DFT results

Calculations on Au3GaBi2 (I4/mmm) with r2SCAN yield a minimum optical phonon frequency ω_min at the Γ point (imaginary modes negative) of -31.92 cm^-1.
With PBEsol, we obtain for NbPt3 (P4/mmm) an elastic stiffness constant C13 of 203.8 GPa, an elastic stiffness constant C33 of 410.8 GPa, an elastic stiffness constant C44 of 114.1 GPa, a Poisson's ratio (Hill) of 0.328, a longitudinal sound speed in the polycrystalline material of 4.697 km/s and a S-wave velocity of the polycrystalline material of 2.377 km/s.
With MEAM (force field), we obtain for wurtzite AlN (P63mc) (-1.6% biaxial strain in the (11-20) plane) a volume per atom of 10 Å3/atom. Measurements on unstrained AlN (P63mc) find a volume of 10.43 Å³/atom (diffraction).
With HSE06, we obtain for NaBaSrO6I (R3) a calculated band gap of 4.1 eV.
Calculations on Y2ScInN4 (Cmmm) (at 7.5 GPa) with PBEsol yield a volume per atom of 13 Å3/atom.
Calculations on D019 Fe3Ga (-1.6% biaxial strain in the (10-10) plane) with PET-OMat-S (machine-learned potential) yield a minimum optical phonon frequency ω_min at the Γ point (imaginary modes negative) of 119.9 cm^-1.
Calculations on PbAl4Sb4S (R3m) with HISS (remark: without LO-TO splitting) yield a highest phonon wavenumber at q = 0 (without LO–TO splitting) of 439 cm^-1.
Calculations on Pt3Se4Te2 (P3m1) with r2SCAN+rVV10 yield a DOS within ~0.2 eV of EF of 0.288 states/eV per atom.
With PBEsol, we obtain for NbTaAl2 (Cmmm) (remark: without LO-TO splitting) a highest phonon wavenumber at q = 0 (without LO–TO splitting) of 335 cm^-1.
Calculations on Sn4CdSTe4 (R3m) with PBE0 yield a calculated band gap of 0.6 eV.
With Stillinger-Weber (force field), we obtain for CdZnS2 (Pmn21) (remark: without LO-TO splitting) a highest phonon wavenumber at q = 0 (without LO–TO splitting) of 453 cm^-1.
With PBEsol, we obtain for MgZn7S2O6 (P3m1) an elastic stiffness constant C33 of 184.0 GPa, an elastic stiffness constant C44 of 33.83 GPa, a max. Γ phonon freq. (computed cell) of 520.8 cm^-1, a ΔE_mix vs. P3m1 MgZn7O8 and P3m1 MgZn7S8 of 38.77 meV/atom, a Poisson's ratio (Hill) of 0.361 and a longitudinal sound speed in the polycrystalline material of 5.766 km/s.